Computed values

| crystal | space group | case | functional | result | experiment |
|---|---|---|---|---|---|
| Sc2ZrGaC | P4/mmm | - | r²SCAN | lattice constant a 4.442 Å; c-axis lattice parameter 4.523 Å; density 4.891 g/cc; mean nearest-neighbour distance 2.413 Å; average bond length from Ga to its 12 closest atoms 3.160 Å | - |
| TiCo2Al2 | I4/mmm | at 4 GPa | PBEsol | lattice constant a 2.729 Å; c-axis lattice parameter 17.02 Å; density 5.758 g/cc; mean nearest-neighbour distance 2.483 Å; minimum first-shell distance around Co 2.383 Å; distance from Co to its farthest first-shell neighbor 2.924 Å | - |
| alpha-VIr | Cmmm | - | r²SCAN | lattice constant a 5.747 Å; cell parameter along the b axis 6.737 Å; c-axis lattice parameter 2.816 Å; density 14.81 g/cc; mean nearest-neighbour distance 2.490 Å | a = 5.791, b = 6.756, c = 2.796 Å (diffraction, on the paper's own axes) |
| Ag2AuTi | I4/mmm, #139 | - | PBEsol | lattice constant a 4.054 Å; c-axis lattice parameter 7.984 Å; density 11.66 g/cc; mean nearest-neighbour distance 2.845 Å | - |